formula & symmetry & system & expt. & method & remark & result \\
\hline
monoclinic AuAg$_{2}$Sn$_{4}$ & C2/m & - & - & HSE06 hybrid DFT & - & formation enthalpy 0.01 eV per atom \\
orthorhombic Ge$_{5}$Si$_{4}$C & Imm2 & -1.5% equibiaxial strain in (001) & - & r2SCAN meta-GGA & - & longest Ge–neighbour distance in the first coordination sphere 2.389 Å; (001) out-of-plane strain 1.090 % \\
trigonal ZrPt$_{4}$Se$_{8}$Te$_{2}$ & P3m1 & - & - & optPBE-vdW & - & mean atomic volume 24.1 Å^3/atom \\
In3Ga5Se5S3 & P3m1 & +0.75% biaxial strain in the (0001) plane & - & r2SCAN+D3(BJ) & - & electron effective mass 0.16 m0 \\
cubic MnAl & Pm$\bar{3}$m & +1.5% axial strain in the [111] direction & - & DFT-LDA & - & net spin moment 0.88 μ_B/atom \\
tetragonal Bi$_{2}$O$_{2}$Se & I4/mmm & - & hole mass = 0.3 m_e (single crystal, transverse, ARPES) & r2SCAN meta-GGA & doubtful & hole effective mass (harmonic mean over directions) 0.595 m0 \\
trigonal AgHf$_{2}$N$_{3}$ & P$\bar{3}$m1 & - & - & HSE06 hybrid DFT & - & formation enthalpy -1.24 eV per atom \\
tetragonal MgPb$_{4}$SSe$_{4}$ & I4/m & +0.5% equibiaxial strain in (001) & - & SG4 & - & electron effective mass 0.19 m0 \\
monoclinic TaPtS$_{2}$Te$_{2}$ & P2/m & - & - & r2SCAN+rVV10 & - & density of states N(E) averaged over approximately E$_{F}$ ± 0.2 eV 0.610 states/eV per atom \\
wurtzite AlSb & P6$_{3}$mc & - & AlSb (F-43m): volume = 28.86 Å³/atom (diffraction) & WC & - & mean atomic volume 29.6 Å^3/atom \\
TiVN2 & R-3m & - & - & PET-OMat-S (machine-learned potential) & - & mean atomic volume 9.2 Å^3/atom \\
CSi4 & Imm2 & +4.5% biaxial strain in the (001) plane & - & r2SCAN meta-GGA & - & mean in-plane normal stress in the tension-positive convention 9.432 GPa \\
AlNiO3 & R3c & - & - & r2SCAN meta-GGA & - & D$_{calc}$ 5.083 g/cm3; average nearest-neighbour interatomic distance 1.877 Å; lattice constant a 4.801 Å; unit-cell edge length c 13.12 Å; avg. NN distance at the Al site (6 neighbors) 1.908 Å \\
rhombohedral Hg$_{4}$SrAs$_{2}$ & R$\bar{3}$m & -1.6% axial strain in the [11$\bar{2}$0] direction & - & PET-OMAD-S (machine-learned potential) & - & mean atomic volume 24.2 Å^3/atom \\
Ge2BiSb3Te8 & Pm & - & - & HSEsol & - & theoretical E$_{g}$^dir 0.445 eV \\
BaRh2Sn & Pmmn & - & - & r2SCAN meta-GGA & - & mean atomic volume 24.7 Å^3/atom \\
Hf8NiCo3 & P4/mmm & +1.5% biaxial strain in the (001) plane & - & r2SCAN meta-GGA & - & mean atomic volume 18.0 Å^3/atom \\
orthorhombic Mn$_{3}$Ga & Pmm2 & - & - & r2SCAN meta-GGA & - & mean atomic volume 14.7 Å^3/atom \\
TiNbRu2Co2 & Imm2 & +2.25% biaxial strain in the (010) plane & - & HSE12s & - & mean atomic volume 13.7 Å^3/atom \\
trigonal In$_{6}$P$_{3}$BiSb$_{2}$ & P3m1 & - & - & PET-MAD-S 1.6 (machine-learned potential) & - & bulk modulus K 49 GPa \\
hexagonal Sc$_{2}$O & P6$_{3}$mc & - & - & SCAN & - & density of states N(E) averaged over approximately E$_{F}$ ± 0.2 eV 0.894 states/eV per atom \\
trigonal K$_{2}$AlF$_{6}$ & P$\bar{3}$m1 & at a pressure of 10 GPa & - & r2SCAN meta-GGA & - & mean atomic volume 11.5 Å^3/atom \\
rhombohedral SrNiCuZn & R3m & - & - & MACE-MPA-0 (machine-learned potential) & - & formation enthalpy -0.19 eV per atom \\
B-Ta$_{2}$O$_{5}$ & - & -1% equibiaxial strain in (100) & unstrained Ta2O5 (phase not stated): refractive index = 2.28 (at 400 nm) & G0W0+BSE & - & lowest direct exciton binding energy 0.494 eV; energy of the lowest optically active exciton 4.729 eV; n at 589 nm including e–h interaction 2.365 \\